DFT results

formula; space group; theory; remark; result; measured
MnFe3Ge8; P4/mmm; DFT-r2SCAN; -; "maximum local magnetic moment 3.52 Bohr magnetons; μ_0M_s 0.00 T; absolute value of the spin polarization at EF 0.00 %; magnetic energy difference ΔE = E_other − EFM (lowest-energy other order) -14 meV per magnetic atom"; -
TbTiSi; P4/nmm; DFT-r2SCAN; 4f moments left out; "maximum local magnetic moment 0.69 Bohr magnetons; μ_0M_s 0.04 T; absolute value of the spin polarization at EF 19 %; magnetic energy difference ΔE = E_other − EFM (lowest-energy other order) -5 meV per magnetic atom"; ordered moment 8.5 μB (for Tb, 2 K, neutron powder diffraction)
Fe5Ga2Si; Pmmn; DFT-r2SCAN; -; "maximum local magnetic moment 2.69 Bohr magnetons; μ_0M_s 0.00 T; absolute value of the spin polarization at EF 0.00 %; magnetic energy difference ΔE = E_other − EFM (lowest-energy other order) -18 meV per magnetic atom"; -
CaRuO4; P-1; DFT-HSE06; -; "maximum local magnetic moment 0.83 Bohr magnetons; μ_0M_s 0.00 T; magnetic energy difference ΔE = E_other − EFM (lowest-energy other order) -12 meV per magnetic atom"; -